Calculated properties

PdF2-type cobaltous fluoride
functional: hybrid DFT (HSE06)
calculated smallest direct band-gap energy Eg,dir: 5.02 eV

NiPt7Si4 [P-42m]
functional: DFT (r2SCAN)
ρ: 14.12 g/cm^3
ΔE vs. competing phases: 22 meV per atom
E_coh: 5.98 eV/atom
DOS at the Fermi level: 0.33 per eV per atom

Zn2PdO3 [P42/mmc], temperature: 300
functional: Boltzmann equation in PET-MAD, on a structure that the potential relaxed and DFT didn't
proportion of lattice thermal conductivity due to interband phonon tunnelling at 300 K (Boltzmann transport, machine-learned interatomic potential): 0.97 %
four-phonon scattering fraction for heat-carrying phonons at 300 K (BTE, MLIP): 10.3 %
mean free path above which phonons carry half of the heat at 300 K (Boltzmann transport, machine-learned potential): 58.0 nm
aa component of the lattice thermal conductivity tensor at 300 K (phonon Boltzmann equation, ML interatomic potential): 33.60 W/m-K
κL along b at 300 K (BTE, MLIP): 33.60 W/m-K
c-axis κ_lat at 300 K from Boltzmann transport with a machine-learned force field: 18.27 W/m-K

Ga19P7Se13 [Cm]
functional: r²SCAN+rVV10
bulk elastic modulus: 43 GPa

Pb3SbTe2 [P-3m1]
functional: r²SCAN+rVV10
total magnetic moment per atom: 0.00 μB per atom

Sc4Zr2SiS5 [C2/m]
functional: DFT (r2SCAN)
cell volume per atom: 18.3 Å³ per atom

ScMnCo4Al2 [I4_1/amd]
functional: DFT (r2SCAN)
ρ: 6.53 g/cm^3
ΔE vs. competing phases: 36 meV per atom
E_coh: 4.54 eV/atom
DOS at the Fermi level: 0.34 per eV per atom

FeCrF6 [R-3]
functional: r²SCAN+U
ρ: 3.82 g/cm^3
ΔE vs. competing phases: 3 meV per atom

Ca2Nb2O6F [I4_122]
functional: DFT (r2SCAN)
total magnetic moment per atom: 0.09 μB per atom

Au2SnSb [Pmmn]
functional: DFT (r2SCAN)
majority-minus-minority spin polarisation of the current: 0.00 %
minimum plasma frequency over all directions: 6.57 eV
plasma frequency maximized over polarization directions: 6.92 eV
ρ × λ: 11.7 10⁻¹⁶ Ω m²
ρ0λ along the optimal transport axis: 11.3 10⁻¹⁶ Ω m²
resistivity times electron mean free path along the axis where the product is largest: 11.9 10⁻¹⁶ Ω m²

Ca2AgO3 [C2/c]
functional: DFT (r2SCAN)
modulus of rigidity: 59 GPa
elastic modulus: 151 GPa

BiAlS3 [Pnma]
functional: DFT (r2SCAN)
total magnetic moment per atom: 0.00 μB per atom

clinosafflorite (cobalt diarsenide), (100) face, spin polarisation off
functional: DFT (r2SCAN)
surface energy σ: 1.10 J/m^2

Li3MgB6C6 [P-31m]
functional: DFT (r2SCAN)
modulus of rigidity: 88 GPa
elastic modulus: 220 GPa

zinc iodate [P2_1]
functional: r²SCAN+rVV10
formation energy per atom: -0.68 eV/atom

SrCa2LaIr [P4/mmm]
functional: DFT (r2SCAN)
intermediate-to-maximum principal plasma frequency ratio: 0.91
solar absorptance αs (flat surface): 45 %
visible light transmission (VLT) at 10 nm film thickness: 34 %
Q_LSP (−ε′/ε″) at 633 nm: 0.00
optical reflectance for 633 nm light: 52 %
reflectance contrast between polarisations at 633 nm: 2 points

ScNb3O6 [P-62m]
functional: DFT (r2SCAN)
total magnetic moment per atom: 0.00 μB per atom

CuHgInTe3 [P222_1]
functional: hybrid DFT (HSE06)
cell volume per atom: 32.1 Å³ per atom

OsIrGeAs3 [Pm]
functional: r²SCAN+rVV10
calculated energy gap: 0.07 eV

LaTa2O5N [P2_1]
functional: DFT (r2SCAN)
aa component of the lattice thermal conductivity tensor at 300 K (BTE with r2SCAN force constants): 5.11 W/m-K
lattice thermal cond. κ_latt ∥ b (T = 300 K, r2SCAN, Boltzmann eq.): 4.24 W/m-K
lattice thermal conductivity κL in the c direction at 300 K from the phonon BTE with the r2SCAN functional: 7.57 W/m-K
Λ50 at 300 K (phonon BTE, r2SCAN): 37.5 nm
average LTC at 300 K excluding isotope scattering, from r2SCAN Boltzmann transport calculations: 5.64 W/m-K
fractional four-phonon contribution to the inverse lifetime of heat-carrying phonons at 300 K from Boltzmann transport theory at the r2SCAN level: 3.9 %

AlIrTeO6 [P-42_1m]
functional: hybrid DFT (HSE06)
total magnetic moment per atom: 0.00 μB per atom

orthorhombic Ni4Nb2O9 [Pbcn]
functional: r²SCAN+U
largest atomic magnetic moment: 1.67 μB
μ_0M_s: 0.00 T
energy advantage of parallel spin alignment over the best alternative arrangement: -15 meV per magnetic atom

bismuth manganese trioxide [Cc]
functional: r²SCAN+U
ρ: 8.34 g/cm^3
DOS at the Fermi level: 0.08 per eV per atom
observed: BiMnO3 (perovskite): density 8.43 g/cm³ (from unit-cell volume)

ZnGa2ZrN4(101) surface [I-42m]
functional: DFT (r2SCAN)
surface energy σ: 2.01 J/m^2

Zr6NbN7 [R-3]
functional: r²SCAN with the coupling to phonons
r2SCAN Sommerfeld coefficient: 20.89 mJ/(mol K²)

Li2Ni3O5 [C2/m]
functional: r²SCAN+U
ρ: 5.33 g/cm^3
ΔE vs. competing phases: 30 meV per atom
DOS at the Fermi level: 0.19 per eV per atom

Ag2In4Se7 [C2]
functional: r²SCAN+rVV10
total magnetic moment per atom: 0.00 μB per atom

TaWCN [Pmm2]
functional: DFT (r2SCAN)
electrical resistivity due to phonon scattering at 300 K in the direction of highest conductivity, calculated with r²SCAN: 22.81 uOhm cm
resistivity ratio of the least conductive to the most conductive direction at the r2SCAN level: 1.03
phonon-limited resistivity at 77 K from the Ziman formula (r2SCAN): 1.92 uOhm cm
r2SCAN relative temperature coefficient of the electron-phonon resistivity, d(ln ρ)/dT, at 300 K: 0.495 % per K
Drude relaxation time at 300 K (r2SCAN): 66.2 fs
Drude plasma frequency calculated with r2SCAN: 1.79 eV

CrAl4Si2 [Cmcm]
functional: DFT (r2SCAN)
formation energy per atom: 0.07 eV/atom

La3BiO4 [P4/mmm]
functional: DFT (r2SCAN)
bulk elastic modulus: 45 GPa

orthorhombic silicon(IV) sulfide
functional: HSE06+D3
cell volume per atom: 23.2 Å³ per atom
observed: volume 24.65 Å³/atom (diffraction)

GeSi2As [R-3m]
functional: r²SCAN+D4
ρ: 3.84 g/cm^3
ΔE vs. competing phases: 49 meV per atom